{"compound": "hexagonal TiS", "space_group": "P63mc", "method": "MACE-MPA-0 (machine-learned potential)", "formation energy [eV per atom]": -0.98, "experiment": "TiS (NiAs type, P63/mmc): formation enthalpy -271.96 kJ/mol (298 K)"}
{"compound": "orthorhombic CrSBr", "space_group": "Pmmn", "system": "FM ordering", "method": "PBE0", "magnetic moment [μB per atom]": 1.00, "experiment": "CrSBr (orthorhombic layered van der Waals, Pmmn): saturation moment per atom 0.9167 μB (single crystal, in a saturating field, magnetization)"}
{"compound": "hexagonal K3Sb", "system": "P = 4.5 GPa", "method": "r²SCAN", "change in volume [%]": -19.43}
{"compound": "trigonal MgCd5S3Se3", "space_group": "P3m1", "system": "-1.5% biaxial strain parallel to (0001), zero out-of-plane strain", "method": "PET-OMAD-S (machine-learned potential)", "energy relative to the unstrained cell [meV/atom]": 4.657, "mean in-plane stress, positive in tension [GPa]": -1.968}
{"compound": "orthorhombic PbZrO3", "space_group": "Cmcm", "system": "+2.4% [100] uniaxial strain, lateral dimensions fixed", "method": "r²SCAN", "computed smallest direct gap [eV]": 2.654}
{"compound": "MnFeTi2O6", "space_group": "R3", "method": "vdW-DF2", "remark": "not the ground state", "density of states within about 0.2 eV of the Fermi level [states/eV per atom]": 0.362, "spin polarisation near the Fermi level [%]": -81.45, "largest spin moment on one atom [μB]": 4.278}
{"compound": "orthorhombic BC2N", "space_group": "Pmm2", "system": "biaxially strained by -1.5% in the (100) plane", "method": "GGA-PBE", "computed smallest direct gap [eV]": 1.927}
{"compound": "trigonal HfSe2", "space_group": "P-3m1", "system": "P = 2 GPa", "method": "r²SCAN+rVV10", "computed smallest direct gap [eV]": 1.517, "experiment": "HfSe2 (1T, P-3m1) at ambient pressure: smallest direct gap 2.02 eV (reflectivity)"}
{"compound": "rhombohedral Cd2Hg2S3Se", "space_group": "R3m", "method": "Stillinger-Weber (force field)", "shear modulus (Hill average) [GPa]": 29.93, "Young's modulus (Hill average) [GPa]": 77.34, "elastic constant C11 [GPa]": 105.6, "elastic constant C12 [GPa]": 42.29, "elastic constant C13 [GPa]": 38.44, "elastic constant C33 [GPa]": 107.9}
{"compound": "tetragonal Ni2NF", "space_group": "P-4m2", "method": "GGA-PBEsol", "volume [Å³ per atom]": 10.0}
{"compound": "trigonal LiPbCoF6", "space_group": "P321", "method": "PBE+U", "lattice constant a [Å]": 9.105, "lattice constant c [Å]": 5.303}
{"compound": "rhombohedral MgZn4S5", "space_group": "R3m", "method": "GGA-PBEsol", "electron effective mass [electron masses]": 0.18}
{"compound": "rhombohedral Mg2TiHfO6", "space_group": "R3", "method": "GW (G₀W₀@PBEsol)", "computed band gap [eV]": 6.09}
{"compound": "cubic Cs3Bi", "space_group": "Fm-3m", "system": "P = 2 GPa", "method": "PBE+D3", "computed smallest direct gap [eV]": 1.517}
{"compound": "B2 AlCo", "space_group": "Pm-3m", "method": "GGA-PBE", "volume [Å³ per atom]": 11.7}
{"compound": "rock salt InSb", "system": "+1% axial strain in the [111] direction", "method": "GGA-PBEsol", "computed band gap [eV]": 0.00, "experiment": "unstrained InSb (zinc blende, F-43m): band gap 0.24 eV"}